Simulation summary

PBE run on AgCuBr2 in P3m1 finished: m_e* = 0.14 mₑ
PBE run on ZnGeO3 in C2/c finished: m_e* = 0.29 mₑ
r²SCAN run on Cu₂SnS₃ (010) surface in Cc, No. 9, 11.4 Å film finished: ionisation energy = 5.07 eV; vs experiment: Cu2SnS3 (Cc): ionisation energy 5.18 eV (powder, photoemission yield spectroscopy)
PET-OMat-S (machine-learned potential) run on Sc3AlIn2N6 in P31m, neutral Al-on-In antisite, 36-atom cell, from the pure elements finished: formation energy E_f = -2.39 eV
PET-OMAD-S (machine-learned potential) run on Nb₄CN₄ in I4/m, No. 87 finished: second-order elastic constant C44 = 112.5 GPa, largest normal-mode wavenumber at the simulation cell's Brillouin-zone center = 755.5 1/cm, energy relative to the composition-weighted average of Nb₄N₅ and Nb₄C₅ in their I4/m forms = 21.13 meV atom⁻¹
MACE-MPA-0 (machine-learned potential) run on hexagonal FeTe, neutral missing tellurium atom (v_{Te}), 32-atom cell, Te-rich finished: formation energy E_f = 1.99 eV
r²SCAN+D3(BJ) run on Sb₂Se₃ in Pnma, No. 62, two-dimensional (2D) nanosheet, 3 layers finished: theoretical electronic band gap = 0.95 eV; vs experiment: bulk Sb2Se3 (orthorhombic, Pnma): band gap 1.2 eV (0 K, approximate)
PBEsol run on CoCuAl₂ in P4/mmm, No. 123 finished: electronic density of states near the Fermi level (within about 0.4 eV) = 0.413 states/eV per atom, spin polarization ratio near the Fermi energy = 0.82 %, highest spin moment of any atom = 0.377 μ_B
PBE run on LaIr₂As₂ (110) surface in P4/nmm, No. 129, 4.3 Å film finished: mean nearest-neighbour (NN) spacing = 2.497 angstrom, film thickness measured between the outermost atomic centers = 2.555 angstrom, minimum atomic pair distance r_min = 2.424 angstrom
SevenNet-l3i5 (machine-learned potential) run on KRbAgAlF₆ in F4̄3m, No. 216, neutral missing silver atom (v_{Ag}), 40-atom cell, from the pure elements finished: formation energy E_f = 0.27 eV
PBEsol run on VZr in Pm-3m, neutral Zr-on-V antisite, 32-atom cell finished: average outward displacement of the defect's nearest neighbors = 0.080 angstrom, maximum atomic displacement in the host lattice = 0.080 angstrom
PBEsol run on Al6PAs5 in P3m1, Pb substituting for Al (site 5 of 6), 1 in 18 (remark: doubtful) finished: total spin magnetic moment of the cell = 0.248 μ_B, highest spin moment of any atom = 0.030 μ_B
PBEsol run on Li₂RuSb₂ (010) surface in Cmcm, No. 63, 14.0 Å film finished: surface energy γ = 0.18 J/m²
HSE06@PBE run on MoSeS in C2/m, No. 12, two-dimensional (2D) nanosheet, 1 layer finished: theoretical lowest direct bandgap = 2.135 eV
LDA run on Cs₂PtCl₅F in I4mm, No. 107 finished: ΔE_f = -1.88 eV atom⁻¹
PBEsol run on SnGe₉ in R3m, No. 160, aluminum incorporated on the tin sublattice (Al_{Sn}), 1 in 4 finished: electronic density of states near the Fermi level (within about 0.4 eV) = 0.089 states/eV per atom
PBEsol run on Ti₂ReB₂ in P4/mbm, No. 127 finished: electronic density of states near the Fermi level (within about 0.4 eV) = 0.295 states/eV per atom
LDA run on MgCdZn4O6 in P3 (remark: doubtful: it includes the strain energy of another functional's geometry) finished: ΔE_f = -1.80 eV atom⁻¹
PBE run on SnGe₇ in Pmm2, No. 25, arsenic incorporated on the tin sublattice (As_{Sn}), 1 in 4 finished: theoretical ε(lowest unoccupied) − ε(highest occupied) = 0.000 eV
PBEsol run on VSeO₄ in P2₁/c, No. 14, chlorine incorporated on the oxygen sublattice (Cl_{O}) (next to 1 Se and 1 V), 6.25% Cl finished: theoretical width of the largest electronic gap close to E_F = 0.967 eV, theoretical ε(lowest unoccupied) − ε(highest occupied) = 0.000 eV
HSE03 run on SiC in P-6m2, (11-20) surface, 7.7 Å film finished: E_vac − E_CBM = 4.26 eV; vs experiment: SiC (4H, P63mc): electron affinity 3.2 eV
r²SCAN run on GeBi₂Te₄, arsenic incorporated on the tellurium sublattice (As_{Te}) (next to 3 Bi) in a sheet, 1 in 16 (remark: doubtful) finished: work function Φ = 5.13 eV
SCAN run on VWN₂ in Pmm2, No. 25 (remark: doubtful: it includes the strain energy of another functional's geometry) finished: ΔE_f = -0.80 eV atom⁻¹
revPBE run on BaB₆ in R3̄m, No. 166, neutral oxygen interstitial (Oᵢ), under +3% of biaxial strain in the (111) plane, 28-atom cell, Ba-rich (remark: doubtful: it includes the strain energy of another functional's geometry) finished: formation energy E_f = -1.37 eV